With DFT (PBEsol), we obtain for Na3Co(BO3)2 in P-1 a calculated smallest valence-to-conduction band separation at the same k-point of 0.81 eV.
With HSE06 hybrid DFT, we obtain for scacchite (MnCl2) in R-3m a calculated smallest valence-to-conduction band separation at the same k-point of 5.10 eV.
With r2SCANh, we obtain for Cs2NbOCl5 in I4mm a calculated smallest valence-to-conduction band separation at the same k-point of 3.29 eV, a D_calc of 3.34 g cm⁻³ and an energy above the convex hull of competing phases of -26 meV per atom.
With r2SCAN meta-GGA, we obtain for NaMn3AsTe2 in P2_1/m a calculated smallest valence-to-conduction band separation at the same k-point of 1.72 eV.
Calculations on Na3LaBi2 in P-3m1 with HSE06 hybrid DFT yield a calculated smallest valence-to-conduction band separation at the same k-point of 1.05 eV.
Calculations on TlBiP2S6 in P2_1 with HSE06 hybrid DFT yield a calculated smallest valence-to-conduction band separation at the same k-point of 2.50 eV. Measurements on it find an optical gap of 1.81 eV (at 298 K, by diffuse reflectance).
Calculations on Cs2NiO3 in Cmcm with r2SCAN+U yield a calculated smallest valence-to-conduction band separation at the same k-point of 0.73 eV.
With HSE06 hybrid DFT, we obtain for Lu3H3Te2Se in P3m1 a calculated smallest valence-to-conduction band separation at the same k-point of 2.44 eV.
With HSE06 hybrid DFT, we obtain for NbSeBr3 in C2/c a calculated smallest valence-to-conduction band separation at the same k-point of 1.80 eV.
Calculations on K2Cd(N3)4 in C2 with r2SCAN meta-GGA yield a calculated smallest valence-to-conduction band separation at the same k-point of 3.59 eV.
With HSE06 hybrid DFT, we obtain for Y2ZrO5 in P2_1/m a calculated smallest valence-to-conduction band separation at the same k-point of 5.84 eV.
Calculations on RbLuW2O8 in Pbcn with HSE06 hybrid DFT yield a calculated smallest valence-to-conduction band separation at the same k-point of 5.89 eV, a calculated band gap including spin-orbit coupling of 5.86 eV and a D_calc of 6.38 g cm⁻³.
With r2SCAN meta-GGA, we obtain for CsCl-type ammonium chloride in P-43m a calculated smallest valence-to-conduction band separation at the same k-point of 5.72 eV.
With r2SCAN meta-GGA, we obtain for Bi4NiCoO8 in P4/n a calculated smallest valence-to-conduction band separation at the same k-point of 1.01 eV.
With HSE06 hybrid DFT, we obtain for RbTaNiAs2 in I-4m2 a calculated smallest valence-to-conduction band separation at the same k-point of 0.40 eV.
Calculations on Hg3SnF6 in C2/m with HSE06 hybrid DFT yield a calculated smallest valence-to-conduction band separation at the same k-point of 3.18 eV.
Calculations on KNaNi2F6 in Pmc2_1 with r2SCAN meta-GGA yield a calculated smallest valence-to-conduction band separation at the same k-point of 3.28 eV.
Calculations on Cs2AgBiF6 in Fm-3m with HSE06 hybrid DFT yield a calculated smallest valence-to-conduction band separation at the same k-point of 5.19 eV and a D_calc of 5.45 g cm⁻³.
Calculations on LuYO3 in Cm with HSE06 hybrid DFT yield a calculated smallest valence-to-conduction band separation at the same k-point of 5.75 eV.
With HSE06 hybrid DFT, we obtain for tantalum(V) fluoride in I4/mmm a calculated smallest valence-to-conduction band separation at the same k-point of 7.24 eV.
Calculations on BaCaCdP2 in Cmc2_1 with HSE06 hybrid DFT yield a calculated smallest valence-to-conduction band separation at the same k-point of 1.74 eV.
Calculations on CrVO3 in P21/c with r2SCAN+U yield a calculated smallest valence-to-conduction band separation at the same k-point of 0.81 eV.
With r2SCAN meta-GGA, we obtain for MnFeSiN3 in Cc a calculated smallest valence-to-conduction band separation at the same k-point of 0.78 eV.
With HSE06 hybrid DFT, we obtain for Rb2LiInBr6 in Fm-3m a calculated smallest valence-to-conduction band separation at the same k-point of 2.86 eV.